Task: estimate the r²SCAN result for InSnSb (space group P3m1).
Answer: formation energy -0.01 eV per atom

Q: What does GGA-PBEsol give for Mg5ZnO6 (space group P-3m1) (+0.75% biaxial strain in the (0001) plane)?
A: The volume is 9.5 Å³ per atom.

Q: What does r²SCAN give for ordered Zn0.4Hg0.6S0.2Te0.8 (space group Cm, monoclinic)?
A: The density is 6.942 g/cm³, the mean distance to the nearest neighbour is 2.604 Å, the lattice constant a is 22.98 Å, the lattice constant b is 4.426 Å, the lattice constant c is 6.226 Å and the β of the conventional cell is 105.6 °.

Q: What does rVV10 give for PtSe6SnTi (space group Cm, monoclinic) (remark: without LO-TO splitting)?
A: The highest zone-center phonon frequency is 288 cm⁻¹.

Task: estimate the N12 result for ordered InP0.5Sb0.5 (space group R3m, rhombohedral).
Answer: bulk modulus 51 GPa

Task: estimate the PET-OMat-S (machine-learned potential) result for ordered Hg0.2Zn0.8Te (space group R3m, rhombohedral) (P = 1 GPa) (remark: without LO-TO splitting).
Answer: highest zone-center phonon frequency 190 cm⁻¹

In experiments on ScSi (Cmcm), a = 3.988, b = 9.882, c = 3.659 Å (powder, experimental cell quoted from ICSD 42946, on the paper's own axes) and the density is 3.36 g/cm³ (CrB type).
Q: What does r²SCAN give for CrB-type scandium monosilicide?
A: The lattice constant a is 3.995 Å, the lattice constant b is 9.893 Å, the lattice constant c is 3.660 Å, the density is 3.354 g/cm³ and the mean distance to the nearest neighbour is 2.599 Å.

Q: What does GGA-PBEsol give for ordered Al0.25Ga0.75As0.25Sb0.75 (space group Pmm2, orthorhombic)?
A: The lowest optical phonon at the zone centre (negative if imaginary) is 49.90 cm⁻¹.

Q: What does HSE give for niobium monoselenide (space group P6_3/mmc, hexagonal)?
A: The calculated band gap is 0.00 eV.

Task: estimate the GGA-PBEsol result for GaPdRh2 (space group I4/mmm, tetragonal).
Answer: resistivity times mean free path, ρλ (mean over directions) 8.700 10⁻¹⁶ Ω m², resistivity times mean free path, ρλ (in the basal plane) 7.537 10⁻¹⁶ Ω m², resistivity times mean free path, ρλ (along c) 12.59 10⁻¹⁶ Ω m², Poisson's ratio (Hill average) 0.357, longitudinal speed of sound in a polycrystal 5.298 km/s and transverse speed of sound in a polycrystal 2.498 km/s

Q: What does optPBE-vdW give for AgAuBaS2 (space group Cmme, orthorhombic)?
A: The calculated band gap is 0.77 eV.

Q: What does SCAN0 give for ordered YSc0.5In0.5N2 (space group P4mm, tetragonal) (under biaxial strain of +2% in the (001) plane, other dimensions fixed)?
A: The calculated smallest direct gap is 2.508 eV.

Task: estimate the r²SCAN result for K2NaSbS2Se2 (space group Fmm2).
Answer: static dielectric constant 8.1

Task: estimate the PET-OMat-S (machine-learned potential) result for BaCdAu2Ga (space group I-4m2).
Answer: volume 25.6 Å³ per atom

Q: What does TM give for NbPd2 (space group Immm)?
A: The volume is 15.4 Å³ per atom.

Q: What does r²SCAN give for I4InLi2Tl (space group P2/m, monoclinic)?
A: The calculated band gap is 1.99 eV.